First-principles data

Crystal & Space group & System & Method & Remark & Theoretical VBM–CBM gap [eV] & experiment \\
\hline
hexagonal MgCdZnTe₃ & P6₃mc & - & DFT (r2SCAN) & - & 1.5 & - \\
cubic Li₃GaN₂ & Ia3̄ & - & WC & - & 2.6 & optical gap = 4.15 eV (Li3AlN2 type, 298 K, optical absorbance and photoacoustic) \\
A15 V₃Sn & - & -1.5% (111) biaxial strain, out-of-plane dimension fixed & r²SCAN-L & - & 0.0 & unstrained V3Sn (Pm-3n): band gap = 0 eV (a metal, no gap) \\
rhombohedral ordered Ge₀.₅Si₃.₅C & R3m & ε_biax = -1.5% in the (112̄0) plane & hybrid DFT (HSE06) & - & 0.0 & - \\
monoclinic Cs₆RbKHg₄P₄ & Cm & - & DFT (r2SCAN) & - & 0.9 & - \\
tetragonal TaTi₃P₂ & I4mm & - & hybrid DFT (HSE06) & - & 0.0 & - \\
monoclinic AlNbO4 & C2/m & +1.6% uniaxial strain along [010], other dimensions held & PBE0@PBE & - & 6.2 & - \\
orthorhombic MnFe₈Pt₃ & Pmmm & - & DFT (r2SCAN) & not the ground state; doubtful: it relaxed to a cell whose proportions differ from the given one's by over 8% & 0.0 & - \\
triclinic Fe₉Al₈In₄ & P1 & ε_biax = +0.75% in the (100) plane & hybrid DFT (HSE06) & - & 0.0 & - \\
rhombohedral CoPtCu₅ & R3m & - & hybrid DFT (HSE06) & - & 0.0 & - \\
rhombohedral ordered InP₀.₂As₀.₈ & R3̄m & - & WC & - & 0.0 & - \\
tetragonal CO₂ & P4₂/mnm & - & DFT-LDA & - & 6.4 & - \\
tetragonal Ni₂CuAl₄ & I4/mmm & - & hybrid DFT (HSE06) & - & 0.0 & - \\
monoclinic Li₆Pb₄TaNbN₈ & C2 & - & DFT (PBEsol) & - & 1.5 & - \\
Ba2PbTiO6 & Fm-3m & +2% biaxial strain in the (001) plane & DFT (PBEsol) & - & 1.3 & - \\
Mg5In & Amm2 & - & HSEsol & - & 0.0 & - \\
Na2SiSe3 & Cmc21 & - & hybrid DFT (HSE06) & - & 3.2 & - \\
monoclinic Ir₄In₃Pb₃ & P2/m & - & SCAN & - & 0.0 & - \\
orthorhombic LaTaO₄ & Cmc2₁ & - & B3LYP & - & 5.2 & - \\
hexagonal TaW₄ZrN₆ & P6̄m2 & constrained to the TaW₄MoN₆ lattice & hybrid DFT (HSE06) & - & 0.0 & - \\
tetragonal Sr₄PbS₅ & I4/m & - & TPSSh & - & 3.0 & - \\
orthorhombic MnCu₃Te₂Se₂ & Cmm2 & - & vdW-DF-cx & - & 0.0 & - \\
monoclinic In₂Se₅ & Cc & -1% strain applied along the [100] axis & HSE06+D3(BJ) & - & 2.0 & - \\
MnAl6Si2 & P-62m & - & r²SCAN+rVV10 & - & 0.0 & - \\
As2O2Se & I4/mmm & - & WC & - & 0.0 & - \\
Pb2SSe & P4/mmm & - & DFT (PBEsol) & doubtful: the gap is so narrow that the bands may be crossed or inverted & 0.1 & PbS0.5Se0.5 (alloy, Fm-3m): band gap = 0.33 eV (300 K) \\
orthorhombic K₂Li₄SbAs & Pmm2 & ε_biax = +2.25% in the (001) plane & DD-r²SCANH & - & 1.8 & - \\
hexagonal La2O3 & P-3m1 & -2% uniaxial strain along [11-20] & BLYP & - & 3.9 & unstrained La2O3 (P-3m1): band gap = 6.0 eV (indirect, approximate) \\
monoclinic Ca₂Cu₃PdGe₂P₂ & C2 & - & DFT (r2SCAN) & - & 0.0 & - \\
monoclinic RhCuO₃ & C2/m & - & hybrid DFT (HSE06) & - & 0.0 & - \\
tetragonal Pb₂Mg₂SSe₃ & P4mm & - & M06-HF & - & 6.1 & - \\
monoclinic BaSeP₂O₈ & C2/m & - & r²SCANh & - & 4.3 & - \\